Within PET-OMat, harmonic, on a structure that the potential relaxed and DFT didn't, rock-salt CrN (remark: without LO-TO splitting) is found to have a highest-frequency Γ mode without LO–TO splitting of 190 cm^-1. When CrN (Fm-3m) is measured, the highest zone-centre phonon is 403 cm⁻¹ (film, 300 K, far-infrared ellipsometry).

magnetite (Fe3O4) (space group Fd-3m) was studied in HSE06, where its Fe spin magnetic moment m_s equals 3.99 μB. Experiment gives Fe3O4 (Fd-3m) an ordered moment of 3.7 μB (powder, for Fe, 298 K, B (octahedral) site, room temperature uncertain).

Within PBEsol, ferroelectric LiTaO3 (space group R3c) is found to have a calculated energy gap of 3.79 eV. In the lab, LiTaO3 (R3c) shows a band gap of 4.64 eV (optical absorption edge).

gamma-CuBr was studied in LAK, where its single-crystal elastic constant C33 equals 54.7 GPa, its single-crystal elastic constant C44 equals 15.4 GPa and its single-crystal elastic constant C66 equals 15.4 GPa. In experiments on it, the C44 is 14.7 GPa.